Within DFT-r2SCAN, tetragonal silver gold indium antimonide (AgAu2InSb2) (P-4m2, tetragonal) is found to have a unit-cell parameter a of 4.650 Å, a c-axis length of 6.613 Å, a ρ of 9.987 g/cm³ and a mean distance to the closest neighbouring atom of 2.851 Å.

Within r²SCAN+D3(BJ), trigonal lanthanum platinum iodide (LaPtI) (P-3m1, trigonal) is found to have a unit-cell parameter a of 4.389 Å, a c-axis length of 11.66 Å, a ρ of 7.866 g/cm³, a mean distance to the closest neighbouring atom of 2.993 Å and a mean I–neighbor distance (3 nearest neighbors) of 3.325 Å.

Within DFT-r2SCAN, tetragonal GeSi3 (P-4m2, tetragonal) ((001) biaxial strain, ε = +0.75%) is found to have a unit-cell parameter a of 3.913 Å, a c-axis length of 5.456 Å, a ρ of 3.119 g/cm³, a mean distance to the closest neighbouring atom of 2.377 Å, a shortest bond length from Si to its first coordination sphere of 2.369 Å and a distance from silicon to the furthest atom in its first coordination sphere of 2.401 Å.

trigonal magnesium zinc oxide (MgZn3O4) (P3m1, trigonal) was studied in DFT-r2SCAN, where its unit-cell parameter a equals 3.251 Å, its c-axis length equals 10.37 Å, its ρ equals 4.978 g/cm³, its mean distance to the closest neighbouring atom equals 1.973 Å, its shortest bond length from Mg to its first coordination sphere equals 1.962 Å and its distance from magnesium to the furthest atom in its first coordination sphere equals 1.977 Å.

tetragonal BeLi2SiTe4 (I-4, tetragonal) was studied in DFT-r2SCAN, where its unit-cell parameter a equals 6.313 Å, its c-axis length equals 11.06 Å, its ρ equals 4.228 g/cm³, its mean distance to the closest neighbouring atom equals 2.544 Å, its shortest bond length from Li to its first coordination sphere equals 2.750 Å and its distance from lithium to the furthest atom in its first coordination sphere equals 2.798 Å.

triclinic Ga4Se3S5 (P1, triclinic) ((001) biaxial strain, ε = -1.2%) was studied in DFT-r2SCAN, where its unit-cell parameter a equals 6.427 Å, its lattice parameter b equals 7.240 Å, its c-axis length equals 7.516 Å, its ρ equals 3.914 g/cm³, its mean distance to the closest neighbouring atom equals 2.266 Å and its shortest bond length from Ga to its first coordination sphere equals 2.188 Å.

Within DFT-r2SCAN, MgZnO2 (I41/amd) (-0.8% uniaxial strain along [001]) is found to have a unit-cell parameter a of 4.239 Å, a c-axis length of 8.448 Å, a ρ of 5.325 g/cm³, a mean distance to the closest neighbouring atom of 2.087 Å, a shortest bond length from Mg to its first coordination sphere of 2.076 Å and a distance from magnesium to the furthest atom in its first coordination sphere of 2.120 Å.

Ag2ZnSiS2Te2 (C2) was studied in DFT-HSE06, where its unit-cell parameter a equals 13.69 Å, its lattice parameter b equals 5.699 Å, its c-axis length equals 5.620 Å, its ρ equals 5.179 g/cm³, its mean distance to the closest neighbouring atom equals 2.381 Å and its interaxial angle β in the conventional cell equals 113.2 °.

Within DFT-r2SCAN, perovskite LuLaO3 (uniaxial strain ∥ [100]: -2%) is found to have a unit-cell parameter a of 5.889 Å, a lattice parameter b of 8.423 Å, a c-axis length of 5.857 Å, a ρ of 8.273 g/cm³, a mean distance to the closest neighbouring atom of 2.234 Å and a shortest bond length from O to its first coordination sphere of 2.188 Å.

Within DFT-r2SCAN, rhombohedral LaSrPSe (R3m, rhombohedral) ((0001) biaxial strain, ε = +0.8%) is found to have a unit-cell parameter a of 4.398 Å, a c-axis length of 21.40 Å, a ρ of 4.676 g/cm³, a mean distance to the closest neighbouring atom of 3.050 Å, a shortest bond length from Se to its first coordination sphere of 3.156 Å and a distance from selenium to the furthest atom in its first coordination sphere of 3.178 Å.

monoclinic palladium selenide (PdSe2) (P2_1/c, monoclinic) (at p = 2 GPa) was studied in DFT-PBEsol, where its unit-cell parameter a equals 3.909 Å, its lattice parameter b equals 5.981 Å, its c-axis length equals 6.091 Å, its ρ equals 7.413 g/cm³, its mean distance to the closest neighbouring atom equals 2.457 Å and its shortest bond length from Se to its first coordination sphere equals 2.431 Å. Experimentally, PdSe2 (distorted pyrite-type orthorhombic, Pbca) at ambient pressure has a density of 6.77 g/cm³.

Cu3Au-type Ir3Nb (uniaxial strain ∥ [111]: +3%) was studied in DFT-r2SCAN, where its unit-cell parameter a equals 3.926 Å, its ρ equals 18.39 g/cm³, its mean distance to the closest neighbouring atom equals 2.743 Å, its shortest bond length from Nb to its first coordination sphere equals 2.743 Å, its distance from niobium to the furthest atom in its first coordination sphere equals 2.808 Å and its average strain perpendicular to the loading direction equals -0.505 %. Experimentally, unstrained Ir3Nb (L12, Pm-3m) has a density of 18.8 g/cm³. Experimentally, unstrained Ir3Nb (Pm-3m) has a = 3.893 Å (diffraction).